First-principles data

Formula; Space group; measured; Theory; Result
cubic LaAg4Zn; F-43m; -; r²SCAN; "plasma frequency ωp 4.22 eV; √⟨v_F²⟩ 5.40 ×10⁵ m/s; ρ0λ product 15.3 ×10⁻¹⁶ Ω m²"
C5H5AlBr3N; P21/c; -; HSE; calculated band gap 4.72 eV
Cr2Se3; P-31c; -; HSE; calculated Eg (one spin channel) 2.00 eV
BaPu2F8; P-1; -; r2SCAN+U; calculated band gap 1.80 eV
orthorhombic NiZn2Al; Pmmn; -; r²SCAN; "average net Bader charge per Ni atom -0.99 e; average net Bader charge per Zn atom -0.23 e; average net Bader charge per Al atom 1.45 e"
monoclinic Mg7Ni2Cu2; C2/m; -; r²SCAN; "nickel 3d density of states at the Fermi energy per eV per nickel atom 0.59; copper 3d density of states at the Fermi energy per eV per copper atom 0.067"
monoclinic Sr3Pd4Sn7; C2/m; -; r²SCAN; "strontium 4d density of states at the Fermi energy per eV per strontium atom 0.35; palladium 4d density of states at the Fermi energy per eV per palladium atom 0.21; tin 5s density of states at the Fermi energy per eV per tin atom 0.081; tin 5p density of states at the Fermi energy per eV per tin atom 0.43"
monoclinic Eu2Os3B5; C2; -; r²SCAN; "lightness (L*) 70; color coordinate a* 1; CIE 1976 b* coordinate 0.00; chroma (C*ab) 1"
tetragonal La2Pd2O5; P4_2/m; volume = 14.05 Å³/atom (diffraction); r²SCAN; mean atomic volume 14.1 A^3/atom
monoclinic C6H4N3NaO3S; P2_1/c; -; r2SCAN+rVV10; "stiffness coefficient c11 39.1 GPa; stiffness coefficient c12 10.2 GPa; stiffness coefficient c13 6.7 GPa; stiffness coefficient c22 21.0 GPa; stiffness coefficient c23 9.4 GPa; stiffness coefficient c33 18.9 GPa"
triclinic C16H16N4O6S2; P-1; -; r2SCAN+rVV10 shifted to the HSE06 gap; "direct absorption onset at α = 1 μm⁻¹ 3.91 eV; calculated onset energy in excess of the band gap Eg 0.16 eV; direct absorption onset at α = 10 μm⁻¹ 3.93 eV; direct contribution to the absorption coefficient at 589 nm 0.00 per μm; ideal PCE at 0.5 μm absorber thickness (direct transitions only) 0.1 %"
GaBr; C2/m; -; r2SCAN+rVV10; "abs(CQ) for Br 198 MHz; position of the highest-frequency peak in the bromine NQR spectrum 99.2 MHz"
rhombohedral Ni2IrPt; R-3m; -; r²SCAN; "3d orbital population per Ni atom (occupied states) 8.7; occupied Ni 3d band centre relative to EF -2.16 eV; 5d orbital population per Ir atom (occupied states) 8.0; occupied Ir 5d band centre relative to EF -3.73 eV; 5d orbital population per Pt atom (occupied states) 9.0; occupied Pt 5d band centre relative to EF -3.96 eV"
trigonal Cs2Sb2B2O7; P-3m1; -; r²SCAN; mean atomic volume 16.9 A^3/atom
Pd2ZrIn; P63/mmc; -; r²SCAN; "real part of the dielectric function at 633 nm 14; imaginary permittivity ε″ at 633 nm 12"
K2Ag; P6/mmm; -; r²SCAN; "average Bader volume of K 26.6 Å3; average Bader volume of Ag 60.5 Å3"
monoclinic sodium aluminum tungstate (NaAlW2O8); C2/c; -; r²SCAN; "average net Bader charge per Na atom 0.91 e; average net Bader charge per Al atom 2.62 e; average net Bader charge per W atom 3.00 e; average net Bader charge per O atom -1.19 e"
orthorhombic MgPt2Si; Cmcm; -; r²SCAN; "average net Bader charge per Mg atom 1.65 e; average net Bader charge per Pt atom -1.37 e; average net Bader charge per Si atom 1.09 e"
orthorhombic NiPdRhS4; Imma; -; HSE; calculated band gap 0.00 eV
Ti4C3Sb; P63/mmc; -; r²SCAN; "titanium 3d density of states at the Fermi energy per eV per titanium atom 0.41; carbon 2p density of states at the Fermi energy per eV per carbon atom 0.056; antimony 5s density of states at the Fermi energy per eV per antimony atom 0.022; antimony 5p density of states at the Fermi energy per eV per antimony atom 0.27"
cubic WRu3; Pm-3m; -; r²SCAN; "stiffness coefficient c11 487 GPa; stiffness coefficient c12 258 GPa; stiffness coefficient c44 241 GPa"
rhombohedral LaPdAl4Ge2; R-3m; -; r²SCAN; "abs(CQ) for Pd 28.2 MHz; position of the highest-frequency peak in the palladium NQR spectrum 8.45 MHz; EFG Vzz (Ge) -2.50 ×10²¹ V/m²; EFG asymmetry (Ge) 0.00; abs(CQ) for Ge 11.9 MHz; position of the highest-frequency peak in the germanium NQR spectrum 1.98 MHz"
rhombohedral InSiSe; R-3m; -; r2SCAN+rVV10; "calculated derivative of the smallest direct gap with respect to ln V 0.25 eV; hydrostatic bulk modulus 33.9 GPa"
tetragonal SrBe2AsP; I4mm; -; r²SCAN; calculated band gap 0.94 eV
triclinic C8H24InPSi2; P-1; -; r2SCAN+rVV10; energy separation between the two highest valence bands 0.25 eV
hexagonal Mg14CoBi; P-6m2; -; r²SCAN; "abs(CQ) for Bi 155 MHz; position of the highest-frequency peak in the bismuth NQR spectrum 25.8 MHz"
monoclinic Y6SbP3Se2; C2/m; -; r²SCAN; calculated band gap with SOC 0.00 eV
orthorhombic potassium tetrafluorogallate (KGaF4); Cmcm; -; r²SCAN; "abs(CQ) for Ga 36.2 MHz; position of the highest-frequency peak in the gallium NQR spectrum 18.1 MHz"
triclinic C14H22N8O12; P-1; -; r2SCAN+rVV10; mean atomic volume 8.9 A^3/atom
monoclinic CuFe2(P2O7)2; P2_1/c; -; r2SCAN+U; conduction-band effective mass 19.00 m_e
trigonal Cs3NaOs2O8; P-3m1; -; r²SCAN; "energy above the hull (EAH) 38 meV per atom; cohesion energy 4.51 eV per atom; volumetric mass density 5.43 g/cm3; E_form (SOC) -1.507 eV per atom"
hexagonal ZrNb4S8; P6_3/mmc; -; r²SCAN; "absorptance averaged over the solar spectrum in the opaque limit 61 %; T_lum (film thickness 10 nm) 36 %; bandwidth of hyperbolic dispersion 0.00 eV; ⟨ε2^inter⟩ (800–2500 nm) 6.8"